Benchmark for MnGeO3 (Pbca)

Debye temperature: calculated: r2SCAN+rVV10 441 K; PBE+U 419 K; r2SCAN0 462 K; HSE06 437 K; LDA 414 K; PBE 390 K; PBEsol 405 K; r2SCAN 438 K; BLYP 366 K; r2SCAN+D4 441 K; revPBE 366 K; PBE0 438 K; r2SCAN+U 446 K; B3LYP 422 K | measured: 230 K (orthopyroxene (enstatite type), calorimetric, from heat capacity between 15.6 and 29 K)
Density: calculated: r2SCAN+U 4.75 g/cm³ | measured: 4.777 g/cm³ (orthopyroxene (enstatite type), X-ray lattice constants)
Volume: calculated: PBE0 12.35 Å³/atom; HSE06 12.37 Å³/atom; PBE+U 12.89 Å³/atom; LDA 11.6 Å³/atom; PBEsol 12.09 Å³/atom; vdW-DF3-opt2 12.25 Å³/atom; r2SCANh 12.16 Å³/atom; r2SCAN+rVV10 12.04 Å³/atom; r2SCAN 12.2 Å³/atom; LAK 12.57 Å³/atom; revPBE 13.21 Å³/atom; HSEsol 11.97 Å³/atom; PBE 12.7 Å³/atom; vdW-DF2 13.23 Å³/atom | measured: 12.07 Å³/atom (diffraction); 12.20 Å³/atom (diffraction)